Calculated properties

Compound  Symmetry  System  measured  Method  Remark  Result
V$_3$Mo$_2$Ru  P4/mmm  -  -  PBEsol  -  density of electronic states g(E) within roughly 0.2 eV on either side of the Fermi level 0.699 states/eV per atom; polycrystalline shear modulus in the Voigt-Reuss-Hill approximation 91.08 GPa; E$_{VRH}$ 244.1 GPa; elastic modulus C$_{11}$ 439.3 GPa; elastic modulus C$_{12}$ 167.7 GPa; elastic modulus C$_{13}$ 158.9 GPa
Mg2RhAl4Ge2  C2/m  neutral Rh interstitial, 36-atom cell  -  r²SCAN  -  density of electronic states g(E) within roughly 0.4 eV on either side of the Fermi level 0.180 states/eV per atom
Cd7HgS4Se4  P1  neutral Cd vacancy (site 3 of 7), 32-atom cell, from the pure elements  -  PET-MAD-S 1.6 (machine-learned potential)  -  defect formation energy 3.7 eV
CdZn$_3$Se$_2$Te$_2$  Pmm2  neutral vacant zinc site (Va$_{\mathrm{Zn}}$) (next to 4 Se), 32-site supercell  -  PBEsol  -  calculated maximum bandgap in the neighbourhood of the Fermi energy 0.975 eV; calculated energy gap between occupied and unoccupied states 0.000 eV
Ca$_2$Al$_7$Ga  C222  -  -  PET-MAD-S 1.6 (machine-learned potential)  -  maximum zone-centre phonon frequency ω$_{max}$ of the modelled cell 415.2 cm^-1
Cd3Hg2S4Te  Imm2  neutral Hg vacancy (next to 4 S), 30-atom cell  -  r²SCAN  -  calculated maximum bandgap in the neighbourhood of the Fermi energy 0.827 eV; calculated energy gap between occupied and unoccupied states 0.000 eV
CsRbLa2O4  P-6m2  (11-20) surface, 7.4 Å film  -  r²SCAN  -  surface formation energy 0.7 J m⁻²
RaBr$_4$  P-1  -  -  r²SCAN  -  electron effective mass m* 0.85 m_0
CaF$_2$(311) slab  Fm-3m  film thickness 11.5 Å  CaF2 (Fm-3m): ionisation energy 11.96 eV (printed as work function, counted from valence band top)  PBEsol  -  valence band maximum below the vacuum level 7.3 eV
Na$_2$LiCoH$_6$  P-3m1  -  -  HSE06  -  calculated direct band gap 4.272 eV
CaV$_2$O$_5$  P2$_1$/m  -  -  DD-r2SCANH  -  calculated maximum bandgap in the neighbourhood of the Fermi energy 3.328 eV; calculated energy gap between occupied and unoccupied states 3.328 eV; highest spin moment of any atom 0.785 Bohr magnetons
Pt$_3$AuPd$_2$Cu$_6$  I4mm  -  -  r²SCAN  -  volume 14 Å^3/atom
Ta3Nb2Fe  Cmmm  (010) surface, 13.5 Å film  -  r2SCAN+rVV10  -  density of electronic states g(E) within roughly 0.2 eV on either side of the Fermi level 1.114 states/eV per atom; near-E$_F$ spin polarization 5.58 %; highest spin moment of any atom 2.099 Bohr magnetons
Hf$_4$S$_7$Se  Cm  two-dimensional structure, number of layers: 1  -  r2SCAN+rVV10  -  ΔH$_f$ -1.8 eV atom⁻¹
LaY$_4$(10-11) slab  R-3m  film thickness 9.2 Å  -  r²SCAN  -  surface formation energy 1.1 J m⁻²
Sc2PAsO8  Cmmm  -  -  HSE06  -  cell parameter a 6.280 angstrom; unit-cell parameter b 6.650 angstrom; c-axis lattice parameter 5.743 angstrom; crystallographic density D$_x$ 4.484 g/cc; average nearest-neighbour interatomic distance 1.784 angstrom; mean bond length at the As site for 6-fold coordination 1.861 angstrom
Mg4Au3Cu  R-3m  -  -  PBEsol  -  ΔH$_f$ -0.5 eV atom⁻¹
Bf-TiB  -  -  TiB (Pnma): volume 10.67 Å³/atom (diffraction)  r²SCAN  -  volume 11 Å^3/atom
CrSn$_4$Se$_8$  R-3m  neutral vacant tin site (Va$_{\mathrm{Sn}}$) (site 1 of 2), 26-site supercell  -  PBEsol  -  mean outward displacement of first-shell atoms from the defect site -0.014 angstrom; maximum host-atom displacement Δr$_{max}$ 0.131 angstrom
MgHgZn$_2$Te$_4$(11-20) slab  P3m1  film thickness 8.8 Å  -  PET-OMat-S+D3(BJ) (machine-learned potential)  -  surface formation energy 0.3 J m⁻²
Pt$_3$CuNiAl$_3$  I4mm  -  -  SOGGA11  doubtful: it includes the strain energy of another functional's geometry  ΔH$_f$ -0.5 eV atom⁻¹
Rb$_3$AuI$_2$  I4/mmm  neutral vacant rubidium site (Va$_{\mathrm{Rb}}$) (next to 4 Au and 2 I), 30-site supercell  -  PBEsol  -  calculated maximum bandgap in the neighbourhood of the Fermi energy 1.865 eV; calculated energy gap between occupied and unoccupied states 0.000 eV
Cr$_3$C$_2$  Cmcm  -  -  PBEsol  -  density of electronic states g(E) within roughly 0.4 eV on either side of the Fermi level 0.765 states/eV per atom
PtGaGe(110) slab  F-43m  film thickness 10.5 Å  -  HSE06  doubtful: it includes the strain energy of another functional's geometry  surface formation energy 1.1 J m⁻²
WB$_4$  P6$_3$/mmc  -  -  BEEF-vdW  -  density of electronic states g(E) within roughly 0.4 eV on either side of the Fermi level 0.105 states/eV per atom
W2Te3S  Cm  -  -  rVV10  -  volume 25 Å^3/atom
Li$_3$RhH$_4$  Cmcm  neutral vacant hydrogen site (Va$_{\mathrm{H}}$) (site 2 of 2), 48-site supercell  -  DD-r2SCANH  doubtful: the result may have an error that comes from the set-up or the analysis  highest spin moment of any atom 0.210 Bohr magnetons
Heusler NbRu$_2$Al  -  germanium-on-aluminum substitution (Ge$_{\mathrm{Al}}$), on 1 of 8 sublattice sites  -  optB88-vdW  doubtful: it includes the strain energy of another functional's geometry  substitution energy 1.2 eV
15R-SiC  R3m  silver-on-silicon substitution (Ag$_{\mathrm{Si}}$) (site 2 of 5), on 1 of 20 sublattice sites  -  r2SCAN+rVV10  -  total magnetization of the cell 1 Bohr magnetons; highest spin moment of any atom 0.171 Bohr magnetons
L12 NbRu$_3$  -  arsenic-on-niobium substitution (As$_{\mathrm{Nb}}$), on 1 of 8 sublattice sites  -  r2SCAN+SOC  -  density of electronic states g(E) within roughly 0.4 eV on either side of the Fermi level 1.042 states/eV per atom
Ti$_2$AlC MAX phase  P6$_3$/mmc  -  -  BEEF-vdW  -  density of electronic states g(E) within roughly 0.4 eV on either side of the Fermi level 0.413 states/eV per atom
double perovskite Ca$_2$FeOsO$_6$  -  tantalum-on-osmium substitution (Ta$_{\mathrm{Os}}$), on 1 of 4 sublattice sites  -  TM  doubtful  total magnetization of the cell 3 Bohr magnetons; highest spin moment of any atom 3.812 Bohr magnetons